Calculated properties

Task: estimate the r²SCAN+rVV10 result for NbReS<sub>2</sub>Se<sub>2</sub> (P-6m2) ((0001) in-plane biaxial strain of +3%).
Answer: calculated electronic band gap 0.00 eV

Q: What does PBEsol give for LaLi<sub>6</sub>Sc (R-3m)?
A: The formation energy per atom is 0.24 eV atom⁻¹.

Q: What does PBE+U give for BaO<sub>8</sub>Sr<sub>2</sub>V<sub>2</sub> (R-3m)?
A: The net magnetic moment μ is 0.00 μB per atom.

Task: estimate the PBE result for CMo<sub>2</sub>N<sub>3</sub>Ta<sub>2</sub> (P4/mmm) (8 GPa) (remark: doubtful).
Answer: near-Fermi-level density of states (DOS, window half-width ≈ 0.2 eV) 0.603 states/eV per atom

Q: What does PBE give for Fe<sub>2</sub>NiPt (I4/mmm)?
A: The near-Fermi-level density of states (DOS, window half-width ≈ 0.2 eV) is 0.597 states/eV per atom, the average Fermi velocity is 4.442 10⁵ m/s, the spin polarization near the Fermi level is -37.78 % and the maximum atom-resolved spin moment is 2.753 μB.

Q: What does GFN1-xTB (tight binding) give for Co<sub>4</sub>NiSi<sub>10</sub> (I4/m) ((001) in-plane biaxial strain of -2.25%)?
A: The mean atomic volume is 13.7 Å³/atom.

Task: estimate the PBE+D3(BJ) result for InTe (R3m).
Answer: modulus of rigidity (Hill average) 13.67 GPa, VRH-averaged elastic modulus E 34.40 GPa, elastic constant C<sub>11</sub> 51.90 GPa, elastic constant C<sub>12</sub> 16.48 GPa and elastic constant C<sub>13</sub> 12.69 GPa

Task: estimate the PBEsol result for Ga<sub>3</sub>Hf<sub>3</sub>Ti<sub>2</sub> (P6<sub>3</sub>/mcm) ((0001) in-plane biaxial strain of +1.6%).
Answer: maximum atom-resolved spin moment 0.025 μB, E<sub>strained</sub> − E<sub>unstrained</sub> 9.072 meV per atom and half-trace of the in-plane stress tensor (compression negative) 4.330 GPa

Q: What does PBE give for HgPbSeTe (Pmm2)?
A: The lowest zone-center optical phonon frequency (negative if imaginary) is 13.85 cm^-1.

Task: estimate the PBEsol result for BiCd<sub>3</sub>P (Cmme).
Answer: crystal density 7.428 g/cm3, average distance from each atom to its closest neighbor 2.696 Å, lattice parameter a 7.681 Å, cell length b 10.60 Å, c lattice constant 6.338 Å and average Bi-site bond length (6 nearest neighbors) 3.102 Å

Task: estimate the PBE result for 6H-SZn (initial structure: P63mc).
Answer: mean atomic volume 20.2 Å³/atom
When SZn (16-layer polytype, P63mc) is measured, the volume is 19.78 Å³/atom (diffraction).

Q: What does PBE give for In4AlP3As2 (R3m) (remark: doubtful: the gap is so narrow that the bands may be crossed or inverted)?
A: The calculated E<sub>g</sub>^dir is 0.134 eV.

Q: What does PW91 give for InAl2PAs2 (I-4m2)?
A: The directionally averaged hole effective mass (harmonic mean) is 0.187 mₑ.

Q: What does HSE06@PBE give for a sheet of Bi2Sb4Te9 (-1% biaxial strain in its plane)?
A: The calculated E<sub>g</sub>^dir is 1.353 eV.

Q: What does optB86b-vdW give for Mo<sub>2</sub>S<sub>8</sub>SnTi (C2/m)?
A: The near-Fermi-level density of states (DOS, window half-width ≈ 0.4 eV) is 0.469 states/eV per atom.

Task: estimate the PBEsol result for AsBaIn (P6<sub>3</sub>/mmc).
Answer: crystal density 5.912 g/cm3, average distance from each atom to its closest neighbor 3.035 Å, lattice parameter a 4.760 Å, c lattice constant 9.365 Å and average In-site bond length (3 nearest neighbors) 2.748 Å

Task: estimate the PW91 result for Al<sub>5</sub>CoCu<sub>3</sub> (P2/m) (6 GPa).
Answer: near-Fermi-level density of states (DOS, window half-width ≈ 0.2 eV) 0.418 states/eV per atom

Q: What does r2SCAN give for Fe2CoNi5 (Pmmm)?
A: The near-Fermi-level density of states (DOS, window half-width ≈ 0.2 eV) is 0.410 states/eV per atom, the spin polarization near the Fermi level is -29.09 % and the maximum atom-resolved spin moment is 3.146 μB.

Q: What does optB86b-vdW give for Be (P6<sub>3</sub>/mmc) ((0001) in-plane biaxial strain of +1.6%) (remark: doubtful)?
A: The E<sub>strained</sub> − E<sub>unstrained</sub> is 3.983 meV per atom.

Task: estimate the PBEsol result for C<sub>3</sub>Ge<sub>2</sub>Si<sub>5</sub> (Cm) ([001] axis strained uniaxially by +3.6%).
Answer: mean atomic volume 14.0 Å³/atom

Q: What does MACE-MPA-0 (machine-learned potential) give for MnNaO<sub>2</sub> (P-1) (4.5 GPa)?
A: The mean atomic volume is 11.0 Å³/atom.
In the lab, MnNaO2 (C2/m) at ambient pressure shows a volume of 10.70 Å³/atom (diffraction).

Task: estimate the HSE06+D3(BJ) result for AlInO<sub>6</sub>Zn<sub>3</sub> (R3m) ([0001] axis strained uniaxially by -1%).
Answer: calculated electronic band gap 3.14 eV

Q: What does r²SCAN+D4 give for CuAu-ordered In<sub>0.5</sub>Ga<sub>0.5</sub>Sb (P-4m2) (remark: without LO-TO splitting)?
A: The highest optical phonon frequency at Γ is 206 cm^-1.

Task: estimate the PET-MAD-S 1.6 (machine-learned potential) result for ordered PbS<sub>0.75</sub>Se<sub>0.25</sub> (R-3m) ([0001] axis strained uniaxially by -0.8%).
Answer: mean atomic volume 27.4 Å³/atom

Task: estimate the r2SCAN result for ordered AlP<sub>0.5</sub>As<sub>0.5</sub> (Pmn2<sub>1</sub>).
Answer: formation energy per atom -0.69 eV atom⁻¹

Task: estimate the r²SCAN+D3(BJ) result for CdCl<sub>2</sub> (R-3m).
Answer: lattice parameter a 3.841 Å, c lattice constant 17.38 Å, crystal density 4.112 g/cm3, average distance from each atom to its closest neighbor 2.642 Å, shortest Cd–neighbor distance in the first coordination shell 2.642 Å and d<sub>max</sub> from Cd to its first coordination shell 2.642 Å
As measured, it has a = 3.85, c = 17.46 Å (CdCl2 type) and a density of 4.05 g/cm³ (298 K).

Q: What does r2SCAN give for Ba<sub>4</sub>O<sub>6</sub>Pt (R-3c) (remark: doubtful: it includes the strain energy of another functional's geometry)?
A: The formation energy per atom is -2.34 eV atom⁻¹.

Q: What does LAK give for WC-type NNb (P-6m2)?
A: The near-Fermi-level density of states (DOS, window half-width ≈ 0.2 eV) is 0.070 states/eV per atom.

Q: What does PBE give for Al5P4As (I-4) (-2% biaxial strain in the (001) plane)?
A: The calculated electronic band gap is 1.42 eV.

Task: estimate the SevenNet-0 (machine-learned potential) result for C<sub>2</sub>MoTa (P4/mmm).
Answer: bulk modulus B 300 GPa

Q: What does PET-OMat-S (machine-learned potential) give for HfTaSi2 (R-3m)?
A: The formation energy per atom is -0.32 eV atom⁻¹.

Q: What does PBE+D3(BJ) give for AuO2 (Fm-3m)?
A: The near-Fermi-level density of states (DOS, window half-width ≈ 0.2 eV) is 0.836 states/eV per atom, the average Fermi velocity is 3.225 10⁵ m/s and the ΔE (vs. Cmcm phase) is 228.7 meV per atom.